Simulation summary

trigonal ordered K<sub>0.5</sub>Na<sub>0.5</sub>Cl (P-3m1), under biaxial strain of +0.75% in the (0001) plane by PET-OMat-S (machine-learned potential) → elastic strain energy 0.392 meV atom⁻¹, average in-plane stress (σ<sub>xx</sub> + σ<sub>yy</sub>)/2 (tensile > 0) 0.298 GPa
rhombohedral chromium(III) selenide (R-3), lattice fixed to that of Cr<sub>2</sub>S<sub>3</sub> by r²SCAN → magnetization M 0.00 Bohr magnetons per atom
Hf2MoCN2 (P3m1), -0.5% biaxial strain in the (0001) plane by PBEsol → N(E) within ~0.2 eV of E<sub>F</sub> 0.345 states/eV per atom, elastic strain energy 0.903 meV atom⁻¹, average in-plane stress (σ<sub>xx</sub> + σ<sub>yy</sub>)/2 (tensile > 0) -2.365 GPa
L12-ordered Pd<sub>3</sub>Co, lattice fixed to that of Pd<sub>3</sub>Ir by PBEsol (remark: doubtful) → N(E) within ~0.2 eV of E<sub>F</sub> 1.659 states/eV per atom, avg. Fermi velocity v<sub>F</sub> 2.181 10⁵ m/s
SnTiSe<sub>4</sub>, 2D sheet, biaxially strained in plane by +1.2% by LDA → elastic strain energy 2.812 meV atom⁻¹, mean in-plane 2D stress (positive = tensile) 0.958 N/m
tetragonal Ni<sub>6</sub>CoMn (P4/mmm) by LAK → N(E) within ~0.2 eV of E<sub>F</sub> 0.777 states/eV per atom, spin polarization near E<sub>F</sub> -63.00 %, max. atomic spin moment m<sub>s</sub> 3.644 μ_B
tetragonal MoVN<sub>2</sub> (P4/mmm) by r²SCAN (remark: doubtful) → calculated bandgap 0.00 eV
hexagonal CoRh (P-6m2), under biaxial strain of -2.4% in the (10-10) plane by SevenNet-l3i5 (machine-learned potential) → elastic strain energy 15.66 meV atom⁻¹, average in-plane stress (σ<sub>xx</sub> + σ<sub>yy</sub>)/2 (tensile > 0) -8.711 GPa
orthorhombic Ta<sub>2</sub>LiAgS<sub>6</sub> (Cmmm) by PBEsol → average volume per atom 19.4 Å³/atom
cubic indium monotelluride (Fm-3m), under biaxial strain of -0.5% in the (001) plane by PBE → average volume per atom 30.9 Å³/atom; vs experimental value: unstrained InTe (Fm-3m): volume 29.22 Å³/atom (diffraction)
TiNb2TaO8 (Pm) by SCAN (remark: doubtful: it includes the strain energy of another functional's geometry) → formation energy -2.90 eV atom⁻¹
orthorhombic SnPbO<sub>2</sub>S (Amm2) by PBE → density ρ 7.344 g cm⁻³, mean nearest-neighbour (NN) spacing 2.314 Å, a 5.128 Å, b 5.866 Å, cell length c 5.863 Å, mean bond length between the Sn site and its 2 nearest neighbours 2.067 Å